Computed values

## Ga2AlSb3 (C2221)
HSE06 results
calculated E_g (direct): 1.169 eV

## Ru2GeGa (P4/mmm, no. 123)
PET-OMat-S (machine-learned potential) results
C44: 41.86 GPa
ν_VRH: 0.353
polycrystalline longitudinal sound velocity: 5.271 km/s
polycrystalline transverse sound velocity: 2.513 km/s
Debye temperature derived from elastic moduli: 349.8 K

## CaPbCdO2ICl (Cm, no. 8)
MS-B86bl results
volume: 24.7 Å^3/atom

## Zn2SO (P-4m2, no. 115)
PET-OMAD-S (machine-learned potential) results
remark: doubtful: the cell and its end members may not have kept one structure
energy relative to the composition-weighted average of ZnS and ZnO in their F-43m forms: 90.09 meV per atom

## CaVZnF6 (P312)
HSE06 results
calculated E_g: 2.93 eV

## Ag2HgGeSe3Te (Cm, no. 8), P = 2 GPa
HSE06 results
calculated E_g: 0.50 eV

## LaAuSe2 (Pnnm)
PBEsol results
CBM effective mass: 0.33 m_0

## In4AsSb3 (P-4m2, no. 115)
PBEsol results
C44: 27.33 GPa
ν_VRH: 0.301
theoretical Vickers hardness (H_v, empirical model): 3.149 GPa
polycrystalline longitudinal sound velocity: 3.600 km/s
polycrystalline transverse sound velocity: 1.921 km/s
Debye temperature derived from elastic moduli: 199.1 K

## LaNiZnGa2 (I-4m2)
HSE06 results
remark: without LO-TO splitting
ω_max(Γ): 230 1/cm

## HgMg3SeTe3 (P3m1, no. 156)
PBEsol results
heat of formation: -0.73 eV/atom

## Ra2ZnTeO6 (Fm-3m, no. 225)
LDA results
frequency of the lowest Γ-point optical mode (negative values denote imaginary frequencies): 105.3 1/cm

## Mg4La2Zn3Hg (Amm2, no. 38)
PBEsol results
crystallographic density D_x: 5.590 g/cm³
mean distance to the closest neighbouring atom: 2.781 Å
unit-cell edge length a: 6.146 Å
length of lattice vector b: 6.154 Å
length of lattice vector c: 12.12 Å
avg. distance from Zn to its 5 NNs: 2.734 Å

## body-centered tetragonal indium metal, uniaxial strain ε = -2% along [001]
HISS results
calculated E_g: 0.00 eV
measured: unstrained In (I4/mmm): band gap = 0 eV (a metal, no gap)

## AlB3N4 (Cm, no. 8), uniaxial strain ε = +0.8% along [100]
HSE06+BSE results
E_b^exc of the direct-exciton ground state: 0.387 eV
spectral position of the lowest-energy bright exciton: 3.988 eV
n at 589 nm including e–h interaction: 2.279

## NbVMo2 (Fm-3m)
mBEEF results
near-Fermi-level density of states (DOS, window half-width ≈ 0.2 eV): 0.629 states/eV per atom
average Fermi velocity: 7.115 10⁵ m/s

## CdZn3Se2Te2 (Cm, no. 8), +2.4% (001) biaxial strain
PET-MAD-S 1.6+D3(BJ) (machine-learned potential) results
remark: without LO-TO splitting
ω_max(Γ): 203 1/cm

## RbScGeBr3Cl3 (P1, no. 1)
mBEEF results
heat of formation: -1.75 eV/atom

## Ca2AgAl7 (P4mm)
PET-OMAD-S (machine-learned potential) results
volume: 20.4 Å^3/atom

## Ca2NiCu (Amm2, no. 38)
PBEsol results
electron-phonon resistivity at 300 K: 10.4 μΩ cm

## Nb4N3 (Cmmm)
r2SCAN results
crystallographic density D_x: 8.249 g/cm³
mean distance to the closest neighbouring atom: 2.189 Å
unit-cell edge length a: 6.260 Å
length of lattice vector b: 8.714 Å
length of lattice vector c: 3.053 Å
average Nb-site bond length (first coordination sphere): 2.204 Å
measured: NbN0.75 (alloy, γ, I4/mmm): density = 8.32 g/cm³ (pycnometric)

## GaAl2Sb3 (I-4m2)
PBEsol+D3(BJ) results
calculated E_g: 0.69 eV

## InAl3P3Sb (Pmm2), +3% biaxial strain in the (001) plane
r2SCAN-L results
volume: 24.3 Å^3/atom

## Rb2MnI5Br (I4mm, no. 107)
r2SCAN results
calculated E_g: 0.00 eV

## RbCdYBr5Cl (P1, no. 1)
PBEsol results
static dielectric constant κ: 7.4

## KMg4Sb3 (R-3m, no. 166), +1% (0001) biaxial strain
GW (G0W0 from r2SCAN) results
calculated E_g: 1.54 eV

## CaRu2Sb2 (I4/mmm, no. 139)
PBEsol results
C33: 154.9 GPa
C44: 28.69 GPa
isotropically averaged Drude plasma energy: 3.584 eV
ω_p (basal plane): 3.153 eV
ħω_p,c: 4.318 eV
orientation-averaged ρλ product: 21.30 10⁻¹⁶ Ω m²

## CdZn6S7 (R3m, no. 160)
HSE06 results
remark: without LO-TO splitting
ω_max(Γ): 346 1/cm

## Ba3CaP4As4 (Cm, no. 8)
r2SCAN results
remark: doubtful: it relaxed to a cell whose proportions differ from the given one's by over 8%
K_0: 45 GPa

## WRu2Pt (P4/mmm, no. 123)
PBEsol results
volume: 14.2 Å^3/atom

## cubic Laves phase HfNi2
mBEEF results
near-Fermi-level density of states (DOS, window half-width ≈ 0.2 eV): 0.561 states/eV per atom

## V2WRh (P4/mmm, no. 123)
r2SCAN results
near-Fermi-level density of states (DOS, window half-width ≈ 0.2 eV): 1.062 states/eV per atom
isotropically averaged Drude plasma energy: 4.244 eV
ω_p (basal plane): 4.407 eV
ħω_p,c: 3.899 eV
orientation-averaged ρλ product: 8.506 10⁻¹⁶ Ω m²
resistivity–mean free path product in the basal plane: 7.880 10⁻¹⁶ Ω m²

## ScTlTe3 (Cmc21, no. 36)
SOGGA11 results
remark: doubtful: the gap is so narrow that the bands may be crossed or inverted
calculated E_g (direct): 0.285 eV